Simulation summary

At the r²SCAN level, Ca3Al3Sn2TaO14 (space group P321) (remark: doubtful) shows a hole conductivity effective mass (directional harmonic mean) of 3.075 m₀.
According to PBEsol, ordered Ga₀.₂Al₀.₈As₀.₂Sb₀.₈ (space group Imm2) (under an applied pressure of 1 GPa) has a hole conductivity effective mass (directional harmonic mean) of 0.157 m₀.
According to LDA, TeAsI (space group P2₁/m) (-1.2% isotropic strain within the (100) plane) has a hole conductivity effective mass (directional harmonic mean) of 0.673 m₀.
At the LDA level, UCdO₄ (space group R3̄m) shows a hole conductivity effective mass (directional harmonic mean) of 1.399 m₀.
According to GLLB-SC, NaLi₂Rh₃S₆ (space group R3̄) (+0.8% [0001] uniaxial strain) has a hole conductivity effective mass (directional harmonic mean) of 1.455 m₀.
At the PBEsol level, CaBeSbH (space group P3m1) shows a hole conductivity effective mass (directional harmonic mean) of 0.553 m₀, a G_H of 43.17 GPa, an E_Hill of 103.1 GPa, a c11 of 138.1 GPa and a c12 of 32.89 GPa.
According to rVV10, C₄F₄S₃ (space group P1̄) (remark: doubtful) has a hole conductivity effective mass (directional harmonic mean) of 6.162 m₀.
According to r²SCAN, GeO₂ (space group C2/m) (+1% [001] uniaxial strain, lateral dimensions fixed) (remark: doubtful) has a hole conductivity effective mass (directional harmonic mean) of 3.797 m₀.
According to LMBJ, PbGe3SSe3 (space group Cm) (remark: doubtful) has a hole conductivity effective mass (directional harmonic mean) of 0.114 m₀.
At the TASK level, Ba₂LaAcO₄Cl₂ (space group Amm2) (remark: doubtful) shows a hole conductivity effective mass (directional harmonic mean) of 3.373 m₀.
According to rev-vdW-DF2, In3GaS4 (space group Cm) (+2% biaxial strain in the (100) plane) has a hole conductivity effective mass (directional harmonic mean) of 0.138 m₀, a strain energy E_s of 5.329 meV/atom and an average of the two in-plane principal stresses (tension taken as positive) of 1.690 GPa.
At the LDA level, SrSnTi₂O₆ (space group R3) shows a hole conductivity effective mass (directional harmonic mean) of 1.028 m₀.
According to TASK, KMg₄As₃ (space group R3̄m) has a hole conductivity effective mass (directional harmonic mean) of 0.476 m₀.
According to rVV10, CCl₃F₃Sn (space group C2/m) has a hole conductivity effective mass (directional harmonic mean) of 2.912 m₀.
At the r²SCAN level, YTaO₄ (space group P2₁) shows a hole conductivity effective mass (directional harmonic mean) of 1.897 m₀.
According to r2SCAN+rVV10, Pb₄CdSe₃Te₂ (space group R3̄m) has a hole conductivity effective mass (directional harmonic mean) of 0.232 m₀.
As measured, unstrained GeS (orthorhombic layered, Pnma) has a hole mass of 2.44 m_e (along c, 77 K, ARPES). According to optB88-vdW, orthorhombic GeS (space group Pnma) (shear strain of +1.8% between the [100] and [010] directions) has a hole conductivity effective mass (directional harmonic mean) of 1.107 m₀.
According to rVV10, C₁₀H₈Br₂F₂N₂Pd (space group P1̄) (under an applied pressure of 1 GPa) (remark: doubtful) has a hole conductivity effective mass (directional harmonic mean) of 2.455 m₀.
At the mBJ level, Na₄CuI₅ (space group R3̄m) (remark: doubtful) shows a hole conductivity effective mass (directional harmonic mean) of 2.764 m₀.
At the rev-vdW-DF2 level, ordered W₀.₅Mo₀.₅SSe (space group P6̄m2) shows a hole conductivity effective mass (directional harmonic mean) of 0.822 m₀.
Experiment gives unstrained Bi2Te3 (R-3m) a hole mass of 0.2 m_e (300 K). At the LDA level, Bi₂Te₃ (space group P3̄m1) (+2% isotropic strain within the (0001) plane) shows a hole conductivity effective mass (directional harmonic mean) of 0.348 m₀.
According to PBEsol, ordered Cs₀.₅Rb₀.₅CaAs (space group P4mm) has a hole conductivity effective mass (directional harmonic mean) of 0.810 m₀.
According to r²SCAN, Ho2CN2O2 (space group P-3m1) (at 10 GPa) (remark: doubtful) has a hole conductivity effective mass (directional harmonic mean) of 2.592 m₀.
At the rev-vdW-DF2 level, TiSb₂O₆F₂ (space group P3̄m1) shows a hole conductivity effective mass (directional harmonic mean) of 2.708 m₀.
At the PBEsol level, CdHg₃Zn₃S₇ (space group R3m) (remark: doubtful: the gap is so narrow that the bands may be inverted) shows a hole conductivity effective mass (directional harmonic mean) of 0.157 m₀.
At the WC level, MgSb4O8 (space group P-1) (on the lattice of MgBi4O8) shows a hole conductivity effective mass (directional harmonic mean) of 1.833 m₀.
According to LDA, InAl₅P₆ (space group C222) (-0.75% isotropic strain within the (001) plane) has a hole conductivity effective mass (directional harmonic mean) of 0.332 m₀.
According to PBEsol, ordered Mg₀.₂₅Cd₀.₅Zn₀.₂₅Te (space group R3m) (-2.25% isotropic strain within the (0001) plane) has a hole conductivity effective mass (directional harmonic mean) of 0.255 m₀, a strain energy E_s of 8.078 meV/atom and an average of the two in-plane principal stresses (tension taken as positive) of -1.722 GPa.
At the PBEsol level, ordered Hf₀.₅Ti₀.₅MoO₅ (space group P1̄) (+0.8% [001] uniaxial strain) (remark: doubtful) shows a hole conductivity effective mass (directional harmonic mean) of 0.648 m₀.
According to mBEEF, Ca₃In₂O₆ (space group I4/mmm) has a hole conductivity effective mass (directional harmonic mean) of 0.914 m₀.
At the r²SCAN level, NaLiMgZrSe₄ (space group P2/m) (-1.5% [100] uniaxial strain) shows a hole conductivity effective mass (directional harmonic mean) of 0.471 m₀, a strain energy E_s of 1.324 meV/atom and an applied uniaxial stress (σ > 0 for tension) of -1.314 GPa.
According to r²SCAN, Mg₂Zn₅Se₂Te₅ (space group R3m) (fixed Mg₂Cd₅Se₂Te₅ cell) has a hole conductivity effective mass (directional harmonic mean) of 0.296 m₀.